First-principles data

monoclinic RhPt5 (space group C2/m) (uniaxial [100] strain of +1.2%) was studied in optPBE-vdW, where its volume equals 15.6 Å³ per atom. Within GGA-PBEsol, orthorhombic KAuH2 (space group Immm) is found to have a calculated band gap of 0.68 eV. KNa2CuO2 (space group I4/mmm) was studied in AFQMC, where its cohesive energy equals 3.262 eV/atom. Within DD-RSH-CAM, InGa2P2As (space group I-4m2) (at 3 GPa) is found to have a calculated band gap of 1.77 eV. hexagonal LaAgCuAl3 (space group P-6m2) was studied in SCAN+rVV10 (remark: doubtful: it includes the strain energy of another functional's geometry), where its energy of formation equals -0.49 eV per atom. Pb2Cd2S3Te (space group Cm) (+1.6% uniaxial strain along [010]) was studied in SCAN, where its calculated band gap equals 0.86 eV. cubic Cs2KAuF6 (space group Fm-3m) was studied in DFT-LDA (remark: doubtful: a missing or small moment may come from starting with too little spin, or none), where its density of states within about 0.2 eV of the Fermi level equals 0.986 states/eV per atom. Within PET-MAD-S 1.6 (machine-learned potential), ZrHfIr6 (space group P4/mmm) is found to have a bulk modulus of 245 GPa. Within GGA-PBEsol, hexagonal CsZnSb (space group P-6m2) is found to have an energy of formation of -0.37 eV per atom. Within WC, triclinic Ca2LaRuO6 (space group P-1) (remark: not the ground state) is found to have a net moment of 0.30 μB per atom. monoclinic InAlBP3 (space group Cm) was studied in GGA-PBEsol, where its longitudinal speed of sound in a polycrystal equals 6.714 km/s, its transverse speed of sound in a polycrystal equals 3.822 km/s and its elastic Debye temperature equals 479.1 K. Measurements on CdP2 (Pna21) find a volume of 23.07 Å³/atom (diffraction). Within GGA-PBEsol, tetragonal CdP2 (space group I4122) is found to have a volume of 21.7 Å³ per atom. Within HSE, monoclinic MgCu2SiSeTe3 (space group Cm) (under biaxial strain of +0.75% in the (001) plane) is found to have a volume of 26.6 Å³ per atom. rhombohedral Hg3ZnSeTe3 (space group R3m) was studied in GGA-PBEsol, where its bulk modulus equals 45 GPa. Within DFT-LDA, rhombohedral ordered CaMg1.5Zn0.5 (space group R-3m) (remark: doubtful: it includes the strain energy of another functional's geometry) is found to have an energy of formation of -0.13 eV per atom. Sn2GeSi (space group Fmm2) (-0.5% biaxial strain in the (100) plane) was studied in r²SCAN+D3(BJ), where its density of states within about 0.2 eV of the Fermi level equals 0.071 states/eV per atom. tetragonal BaZrAg (space group P4/nmm) was studied in r²SCAN+SOC, where its energy of formation equals 0.13 eV per atom. Within AM05, monoclinic TiW2N3 (space group Cm) is found to have a calculated band gap of 0.00 eV. MgSnO3 (space group Cmcm) was studied in GGA-PBEsol, where its density equals 5.841 g/cm³, its mean distance to the nearest neighbour equals 2.067 Å, its lattice constant a equals 3.005 Å, its lattice constant b equals 9.797 Å, its lattice constant c equals 7.379 Å and its mean distance from Sn to its 6 nearest neighbours equals 2.081 Å. monoclinic PtAuBi3 (space group P21/m) was studied in HSE, where its volume equals 25.9 Å³ per atom. TaTiWSi6 (space group Fmm2) was studied in v2-sregTM, where its density of states within about 0.2 eV of the Fermi level equals 0.261 states/eV per atom. Within r²SCAN+rVV10, tetragonal Ni2CuSn (space group I4/mmm) ((001) in-plane biaxial strain of +2%, no out-of-plane cell relaxation) is found to have a density of states within about 0.2 eV of the Fermi level of 0.576 states/eV per atom, a mean Fermi velocity of 5.180 10⁵ m/s, an energy relative to the unstrained cell of 11.03 meV/atom and a mean in-plane stress, positive in tension of 6.379 GPa. Within PET-OMat-S (machine-learned potential), rhombohedral LiPbNO (space group R3m) is found to have a bulk modulus of 64 GPa. orthorhombic MgCu2GeTe2Se2 (space group Fmm2) was studied in DFT-LDA, where its volume equals 24.3 Å³ per atom.